Simulation summary

* rhombohedral Pb3ZnSTe3 (space group R3m): DFT (PBEsol) (remark: without LO-TO splitting) maximum zone-center phonon frequency (no LO-TO splitting) 317 cm^-1
* monoclinic WMo2IrO8 (space group P2/m): DFT-LDA (remark: doubtful: it includes the strain energy of another functional's geometry) heat of formation -2.0 eV atom⁻¹
* Ga2TeS (space group P4/mmm): r2SCAN meta-GGA density of states within about 0.2 eV of the Fermi energy 0.326 states/eV per atom
* trigonal Ba3CaHf2S8 (space group P-3m1): TPSS (remark: doubtful: it includes the strain energy of another functional's geometry) heat of formation -1.9 eV atom⁻¹
* triclinic C3H5N9 (space group P-1): HSE06+D3 atomic volume 10 A^3/atom; vs expt.: volume = 9.92 Å³/atom (150 K, diffraction)
* orthorhombic Mg5BeNiO8 (space group Immm): r2SCAN+rVV10 heat of formation -2.5 eV atom⁻¹
* cubic Mg2Cu (space group Fm-3m): HSE06 hybrid DFT calculated bandgap 0.0 eV; vs expt.: Mg2Cu (Fddd): band gap = 0 eV (metallic, no gap)
* monoclinic Mg3Al2P4 (space group C2/c), at 1.5 GPa: DFT (PBEsol) atomic volume 19 A^3/atom
* TiAu4 (space group I4/m), +1% biaxial strain in the (001) plane: r2SCAN meta-GGA (remark: doubtful: the average over energy may be far from the value at the Fermi level itself, and can even change the other way) density of states within about 0.2 eV of the Fermi energy 0.611 states/eV per atom
* MgLu2B6 (space group P63/mmc): MACE-MPA-0 (machine-learned potential) bulk modulus B 180 GPa
* hexagonal TiSiC2 (space group P6_3mc), +1.5% uniaxial strain along [11-20], other dimensions held: r2SCAN meta-GGA electron band mass 0.70 m0
* rhombohedral CaAl2As2 (space group R-3m): RPA@r2SCAN heat of formation -0.8 eV atom⁻¹
* 2H-WSe2, +1.12% shear strain between [11-20] and [1-100]: RS-DDH calculated bandgap 1.4 eV; vs expt.: unstrained WSe2 (P63/mmc): band gap = 1.16 eV (single crystal, indirect, photocurrent spectroscopy)
* orthorhombic ZnGa2Po4 (space group Ama2): r2SCAN meta-GGA (remark: doubtful: it includes the strain energy of another functional's geometry) total-energy difference E − E(ordered I-4) 14.48 meV/atom
* rhombohedral BiVH6 (space group R-3): LDA+U total magnetic moment per atom 0.2 μ_B/atom
* orthorhombic HfMo5 (space group Cmmm): DFT (PBEsol) lowest zone-center optical phonon frequency (negative if imaginary) 154.4 cm^-1